Computed values

When a nanosheet of GeSb2Te4 (180°-twisted bilayer, Te-on-Te stacking) is calculated with TPSS (remark: doubtful), the work function is 4.16 eV.
As measured, Pb (Fm-3m) has a volume of 30.33 Å³/atom (diffraction). When face-centered cubic Pb is calculated with SCAN, the cell volume per atom is 30.9 A^3/atom.
When cubic Nb (Im-3m, No. 229) is calculated with r2SCAN+D3(BJ)-ATM, the electronic density of states near the Fermi level (within about 0.4 eV) is 1.330 states/eV per atom.
When a nanosheet of Bi2SSe2 is calculated with r2SCAN+rVV10, the IP is 6.25 eV.
In the lab, AlAs (F-43m) shows an electron mass of 0.71 m_e (density-of-states, X minimum). When wurtzite AlAs (P6_3mc, No. 186) is calculated with PW91 (remark: doubtful), the CBM effective mass is 0.30 m₀.
When orthorhombic potassium platinum selenide K2PtSe2 (Immm, No. 71) is calculated with DFT (PBEsol) (remark: doubtful), the reciprocal of the direction-averaged inverse hole effective mass is 1.578 m₀.
We ran MS2 on tetragonal Li4In2SbAs (P4/mmm, No. 123) (1/1 SL) (remark: doubtful: it includes the strain energy of another functional's geometry) and found that its heat of formation is -0.34 eV atom⁻¹.
When TaAsP (P2/m) (1 + 1 superlattice) is calculated with DFT-LDA, the theoretical band gap is 0.00 eV.
When a nanosheet of LuTlPI (2L, parallel, top-layer Tl over bottom-layer Lu) is calculated with rev-vdW-DF2, the lattice constant a is 4.051 Å, the mean nearest-neighbour distance is 2.862 Å, the z_max − z_min of the atomic positions is 13.79 Å and the center-to-center interlayer distance is 8.598 Å.
When a nanosheet of platinum telluride PtTe2 is calculated with PBE+D3(BJ), the IP is 4.67 eV.
We ran PET-OMAD-S+D3(BJ) (machine-learned potential) on monoclinic InAlSbAs (Pm, No. 6) (2/2 SL) and found that its cell volume per atom is 27.5 A^3/atom.
When a nanosheet of GeC (parallel-stacked bilayer, C on top of C) is calculated with DFT-LDA, the IP is 4.64 eV.
When a nanosheet of MoSSe is calculated with PBE+D3(BJ) (remark: doubtful), the electron affinity (EA) is 4.30 eV.
We ran HSE06@PBE on hexagonal rubidium lithium selenide RbLiSe2 (P6_3/mmc, No. 194) and found that its theoretical band gap is 1.78 eV.
We ran PET-OMat-S+D3(BJ) (machine-learned potential) on trigonal magnesium tin bromide MgSn2Br6 (P-31m, No. 162) and found that its heat of formation is -1.23 eV atom⁻¹.
When tetragonal cerium hafnium oxide CeHfO4 (P4/nmm, No. 129) (2/2 SL) is calculated with DFT (PBEsol), the mass density is 8.905 g/cm3, the mean nearest-neighbour distance is 2.247 Å, the lattice constant a is 3.684 Å, the c-axis lattice parameter is 10.51 Å, the average distance from Ce to its 8 nearest neighbors is 2.307 Å and the average distance from Hf to its 8 nearest neighbors is 2.221 Å.